Compound	Space group	System	Method	Result	measured
SrCd2I6	P-3m1, No. 164	gap: HSE06, wavelength: 589, thickness: 500	an independent-particle absorption spectrum with spin-orbit coupling (PBE, with HSE06's shift)	α_SOC(589 nm) 0.00 per μm	-
K3YIr2O9	P-3m1, No. 164	-	r²SCAN	energy by which FM order is favored over the best competing order -199 meV per magnetic atom	-
CaLa2Al	Cmcm	-	r²SCAN	volume per atom 31.2 Å3/atom	-
K3Bi2(PO4)3	P-3	-	HSEsol	ΔE_f -2.17 eV per atom	-
Ta4CoP	P4/mcc, No. 124	-	r²SCAN	volume per atom 15.4 Å3/atom	-
RbP2ON3	P21, No. 4	-	r²SCAN+rVV10	ρ 3.36 g/cm³; ΔE vs. competing phases 8 meV/atom; cohesive energy (E_coh) 4.77 eV per atom	-
Ni2Al2O5	C2/m, No. 12	-	r²SCAN	ρ 4.98 g/cm³; ΔE vs. competing phases 35 meV/atom; cohesive energy (E_coh) 5.74 eV per atom	-
Cu2ZnAl2Se5	C222, No. 21	-	r²SCAN	volume per atom 21.8 Å3/atom	-
Tl2CuNiCl6	P4/mmm, No. 123	-	r²SCAN+U	calculated VBM–CBM gap 0.00 eV	-
Rb2Al2Se3S	P-1, No. 2	-	r²SCAN+rVV10	volume per atom 30.0 Å3/atom	-
Fe3NiSi4	R3, No. 146	-	r²SCAN	bulk modulus K 226 GPa	-
PbAuF3	Pnma, No. 62	-	r²SCAN	volume per atom 17.5 Å3/atom	-
BaCo2O4	C2/m, No. 12	-	r²SCAN+U	net magnetic moment μ 0.00 μB per atom	-
Ba4Cu3CrO8	P42/mmc, No. 131	-	r²SCAN+U	ΔE_f -2.12 eV per atom	-
ArTl2SiF6	I4/mmm	-	r²SCAN	ΔE_f -2.56 eV per atom	-
LuCu5S4	C2/m, No. 12	-	r²SCAN	volume per atom 16.6 Å3/atom	-
ZnNi3O4	R-3m, No. 166	-	r²SCAN	ΔE_f -1.25 eV per atom	-
Ba4Mn3SnO12	R-3m, No. 166	-	r²SCAN+U	calculated VBM–CBM gap 2.05 eV	-
GaPO4	I-4, No. 82	-	an optimally tuned hybrid with spin-orbit coupling	calculated VBM–CBM gap 9.28 eV	GaPO4 (P3121): band gap = 7.1 eV
Rh2MoO6	P-31m	-	r²SCAN	net magnetic moment μ 0.00 μB per atom	-
Fe3O2Br5	Cmcm, No. 63	-	r²SCAN+U+rVV10	volume per atom 27.5 Å3/atom	-
BrCl3O	P21	-	rev-vdW-DF2	ρ 2.60 g/cm³; ΔE vs. competing phases 161 meV/atom	-
Na10Mn13P12	P4mm, No. 99	-	r²SCAN	ΔE_f -0.66 eV per atom	-
CrFe2GaGe2	Cmmm	-	r²SCAN	maximum local magnetic moment 2.22 μB; spontaneous magnetization 0.00 T; absolute spin polarisation at the Fermi level 0.0 %; energy by which FM order is favored over the best competing order -12 meV per magnetic atom	-